Calculations on Ti3Pt2NiGe3 in P3m1, #156 with LDA (remark: doubtful: it includes the strain energy of another functional's geometry) yield an energy of formation of -0.84 eV per atom.

Calculations on Ru2CoAl2 in I4/mmm, #139 with PET-OMat-S (machine-learned potential) yield an energy of formation of -0.23 eV per atom.

Calculations on Mn2MoN in R3m with PBEsol yield a net moment of 0.33 μB per atom.

With r2SCAN, we obtain for TiZrO4 in C2/m, #12 a shortest distance from Ti to its first shell of neighbours of 1.826 Å and a longest distance from Ti to its first shell of neighbours of 2.164 Å.

With PBEsol+DMFT, we obtain for Mn2Fe3Pt3 in R3m a largest lasting moment of a d shell in the paramagnet of 3.421 μB and a largest instantaneous moment of a d shell of 3.615 μB.

Calculations on NbW5Mo2 in I4/mmm with HSE06 yield a density of states within about 0.4 eV of the Fermi level of 0.336 states/eV per atom.

With r2SCAN, we obtain for B27-titanium monoboride (-2.4% biaxial strain parallel to (010)) a volume of 10.2 Å³ per atom. As measured, unstrained TiB (Pnma) has a volume of 10.67 Å³/atom (diffraction).

Calculations on Mg4Hg2STe5 in P3m1, #156 with r2SCAN yield a density of 6.247 g/cm³, a mean distance to the nearest neighbour of 2.908 Å, a lattice constant a of 4.173 Å, a lattice constant c of 20.59 Å and a mean distance from the Hg site to its 6 nearest neighbours of 3.005 Å.

With r2SCAN, we obtain for SrPtAu4 in P-6m2, #187 a density of states within about 0.2 eV of the Fermi level of 0.266 states/eV per atom.

Calculations on C2H4Sb4 in Cc with rVV10 yield a lowest optical phonon at the zone centre (negative if imaginary) of 20.81 cm⁻¹.

With HSE06, we obtain for Ga4As3P in P-43m, #215 a calculated smallest direct gap of 1.646 eV. In experiments on Ga4As3P (alloy, F-43m), the band gap is 1.72 eV (film, photoluminescence).

Calculations on VTaSiC3 in P3m1, #156 (uniaxial strain ε = -1% along [1-100]) with r2SCAN yield a density of states within about 0.2 eV of the Fermi level of 0.435 states/eV per atom, an energy relative to the unstrained cell of 1.190 meV/atom and a uniaxial stress, positive in tension of -3.083 GPa.

Calculations on NiRhF6 in P312 with PET-OMat-S (machine-learned potential) yield a lowest optical phonon at the zone centre (negative if imaginary) of 141.3 cm⁻¹.

With LDA+U, we obtain for La3CdO4 in Pm-3m, #221 a volume of 15.9 Å³ per atom.

Calculations on PuAl3 in Pm-3m with PBEsol yield a volume of 18.6 Å³ per atom.

With PBEsol+D3(BJ), we obtain for Al6Se5S in P3m1 a mean electron mass of 0.50 electron masses.

With PBEsol, we obtain for NbCo4Pt in F-43m, #216 a net moment of 0.76 μB per atom.

Calculations on W2N3I3 in Pm, #6 with HSE06 yield a calculated band gap of 0.00 eV.

Calculations on Pb2Al2O5 in Immm with HSE06 yield a calculated band gap of 3.06 eV.

With PET-OMAD-S (machine-learned potential), we obtain for Ag7Ge in Fm-3m, #225 (+0.5% biaxial strain parallel to (001)) an energy relative to the unstrained cell of 0.205 meV/atom and a mean in-plane stress, positive in tension of 0.399 GPa.

With PBEsol+DMFT, we obtain for MnCu4ZnInGa in P4/mmm a largest lasting moment of a d shell in the paramagnet of 3.277 μB and a largest instantaneous moment of a d shell of 3.461 μB.

Calculations on Hf2TiVO8 in Immm, #71 with r2SCAN yield a density of 7.164 g/cm³ and a mean distance to the nearest neighbour of 1.963 Å.

Calculations on In2CN2O2 in P6_3/mmc, #194 with HSE06 yield a calculated smallest direct gap of 3.407 eV.

With HSE06, we obtain for Rb2PbBr4 in C2/m, #12 (remark: doubtful: it relaxed to a cell whose proportions differ from the given one's by over 8%) a calculated smallest direct gap of 3.873 eV.

Calculations on BaLaNiSbO6 in Cm, #8 with r2SCAN yield a calculated band gap of 2.03 eV.

With DD-RSH-CAM, we obtain for AsF3 (arsenic trifluoride) in Ama2, #40 a calculated smallest direct gap of 10.07 eV and a median energy of the optical transitions of 14.44 eV.

With HLE17, we obtain for MgCd3SeTe3 in Cm, #8 a mean electron mass of 0.16 electron masses.

Calculations on Lu2ZnNi2 in Immm, #71 with optPBE-vdW yield an energy of formation of -0.52 eV per atom.

Calculations on Mo6Co7 in R-3m, #166 (uniaxial strain ε = +1.6% along [0001]) with EAM (force field) yield an energy relative to the unstrained cell of 2.128 meV/atom and a uniaxial stress, positive in tension of 3.092 GPa.

With rVV10, we obtain for Cr2OSBr2 in Pmmn, #59 (under an applied pressure of 1 GPa) a calculated band gap of 0.32 eV.

With r2SCAN, we obtain for Ru4IrCo in P3m1, #156 (uniaxial strain ε = -1.6% along [11-20]) a net moment of 0.30 μB per atom.

With optPBE-vdW, we obtain for Ti2CoSb in P2_1/m, #11 a volume of 17.3 Å³ per atom.